Calculated properties

MgCd3Sn2O8 (R-3m) | mBJ | calculated smallest direct gap: 2.334 eV
Tl2SCl4IBr (I4mm, #107) | evGW@r2SCAN | calculated smallest direct gap: 3.610 eV
germanium monohydride (R-3m, #166) | HSE06+D3 (remark: doubtful: it relaxed to a cell whose proportions differ from the given one's by over 8%) | calculated smallest direct gap: 1.808 eV
ScNbO4 (F-43m), on the lattice of AlNbO4 | DFT-PBEsol | calculated smallest direct gap: 5.132 eV [experimental value: unstrained ScNbO4 (monoclinic wolframite-type, P2/c): band gap = 4.8 eV (powder, UV-vis diffuse reflectance)]
NbRhSn half-Heusler, uniaxially strained by +0.75% along [111] | GW (G0W0@HSE06) | calculated smallest direct gap: 1.517 eV
ordered Sr0.5Ca0.5Bi2O4 (Cm, #8) | HISS | calculated smallest direct gap: 4.382 eV
Ca4RuN4 (P-1, #2) | r2SCAN50 | calculated smallest direct gap: 3.944 eV
lanthanum aluminium oxide (Imma, #74), at the lattice parameters of YAlO3 | DD-r2SCANH | calculated smallest direct gap: 6.007 eV [experimental value: unstrained LaAlO3 (perovskite, R-3c): band gap = 5.6 eV]
PdP2O6 (Pmna, #53), uniaxially strained by +3% along [100] | HLE17 | calculated smallest direct gap: 1.808 eV
MgCd2Zn2Se5 (Imm2) | DFT (LDA) | calculated smallest direct gap: 0.854 eV
BiSbSTeSe (Cm, #8), +1% (100) biaxial strain | vdW-DF | calculated smallest direct gap: 0.384 eV
TeSe3O8 (Ama2, #40), uniaxially strained by -3% along [010] | rVV10 | calculated smallest direct gap: 3.086 eV
ScFClI (R3m, #160) | HSE06+D3(BJ) | calculated smallest direct gap: 2.612 eV | shear modulus (Hill average): 16.82 GPa | Young's modulus (Hill average): 44.17 GPa | elastic constant C11: 106.6 GPa | elastic constant C12: 63.42 GPa | elastic constant C13: 10.95 GPa
cesium bisulfide (P21/m, #11), +0.5% (010) biaxial strain | HLE17 | calculated smallest direct gap: 4.498 eV
Ga4B3P7 (R3m, #160) | DFT-HSE06 | calculated smallest direct gap: 1.842 eV | hole mass (harmonic mean over directions): 0.259 m_e
chalcopyrite cadmium germanium diarsenide | DFT-HSE06 | calculated smallest direct gap: 0.453 eV [experimental value: band gap = 0.57 eV]